First-principles data

- ordered Mg0.75Hg0.25O (space group P4/nmm): SevenNet-0 (machine-learned potential) (remark: without LO-TO splitting) maximum zone-center phonon frequency (no LO-TO splitting) 586 cm-1
- AgCsPo (space group P4/nmm), +3% (001) biaxial strain, out-of-plane dimension fixed: PET-MAD-S 1.6 (machine-learned potential) (remark: without LO-TO splitting) maximum zone-center phonon frequency (no LO-TO splitting) 80 cm-1
- B4N2AsP (space group Pm): PBEsol (remark: without LO-TO splitting) maximum zone-center phonon frequency (no LO-TO splitting) 1012 cm-1
- CeOBr (space group P4/nmm): MACE-MPA-0 (machine-learned potential) (remark: without LO-TO splitting) maximum zone-center phonon frequency (no LO-TO splitting) 358 cm-1
- bcc SF6 (space group Im-3m), at 4 GPa: rVV10 (remark: without LO-TO splitting) maximum zone-center phonon frequency (no LO-TO splitting) 817 cm-1
- Cd2Zn2SeS3 (space group C2): PET-OMAD-S (machine-learned potential) (remark: without LO-TO splitting) maximum zone-center phonon frequency (no LO-TO splitting) 309 cm-1
- Cl2HNa3 (space group P-3m1): PBEsol (remark: without LO-TO splitting) maximum zone-center phonon frequency (no LO-TO splitting) 686 cm-1
- Mo2RhCo (space group Pmmm): PET-MAD-S 1.6 (machine-learned potential) (remark: without LO-TO splitting) maximum zone-center phonon frequency (no LO-TO splitting) 242 cm-1
- CCdN2 (space group R-3m): N12 (remark: doubtful: differences from other cells or methods may come from unequal k-meshes, smearings or other settings; without LO-TO splitting) maximum zone-center phonon frequency (no LO-TO splitting) 2137 cm-1
- Hf2NZn (space group P6_3/mmc): r²SCAN (remark: without LO-TO splitting) maximum zone-center phonon frequency (no LO-TO splitting) 542 cm-1
- Al2MgS4 (space group R-3m): vdW-DF3-opt2 (remark: without LO-TO splitting) maximum zone-center phonon frequency (no LO-TO splitting) 575 cm-1
- layered CoLiO2 (space group R-3m): PBEsol (remark: without LO-TO splitting) maximum zone-center phonon frequency (no LO-TO splitting) 585 cm-1; vs experiment: highest zone-centre phonon = 595 cm⁻¹ (rhombohedral layered, Raman spectroscopy)
- Co5Ti4W (space group P4/mmm): SevenNet-0 (machine-learned potential) (remark: without LO-TO splitting) maximum zone-center phonon frequency (no LO-TO splitting) 207 cm-1
- Ga2Al3P3Sb2 (space group R3m), on the lattice of Ga2Al3P3As2: r²SCAN (remark: without LO-TO splitting) maximum zone-center phonon frequency (no LO-TO splitting) 485 cm-1
- Br5MoNa2O (space group I4mm): PBEsol (remark: not the ground state; without LO-TO splitting) maximum zone-center phonon frequency (no LO-TO splitting) 969 cm-1
- FeO6PbSrTa (space group F-43m): PET-OMat-S (machine-learned potential) (remark: not the ground state; without LO-TO splitting) maximum zone-center phonon frequency (no LO-TO splitting) 878 cm-1
- AgPtTi (space group I4mm), keeping the TiNiAg lattice: r²SCAN (remark: without LO-TO splitting) maximum zone-center phonon frequency (no LO-TO splitting) 280 cm-1
- ordered Zr0.25Ti0.75Sb0.5P0.5 (space group P3m1): r²SCAN (remark: without LO-TO splitting) maximum zone-center phonon frequency (no LO-TO splitting) 390 cm-1
- Bi3S3Se2 (space group I4/mmm): r²SCAN+D3(BJ) (remark: doubtful: this method may have relaxed the cell to another structure than the given one; without LO-TO splitting) maximum zone-center phonon frequency (no LO-TO splitting) 495 cm-1
- LiMgLaPd2 (space group I-4m2), +0.8% uniaxial strain along [100]: PBEsol (remark: without LO-TO splitting) maximum zone-center phonon frequency (no LO-TO splitting) 387 cm-1
- ordered PdAl0.5Ga0.5 (space group P4/mmm): r²SCAN (remark: without LO-TO splitting) maximum zone-center phonon frequency (no LO-TO splitting) 250 cm-1
- Al3Fe6Si2V (space group Cmmm), uniaxially strained by +1.6% along [001]: PBEsol (remark: without LO-TO splitting) maximum zone-center phonon frequency (no LO-TO splitting) 394 cm-1
- LiLa2AuO2Se2 (space group P-4m2), +0.8% biaxial strain in the (001) plane: PBEsol (remark: without LO-TO splitting) maximum zone-center phonon frequency (no LO-TO splitting) 427 cm-1
- NiRh2Ti3 (space group P4/mmm): PET-OMat-S (machine-learned potential) (remark: without LO-TO splitting) maximum zone-center phonon frequency (no LO-TO splitting) 258 cm-1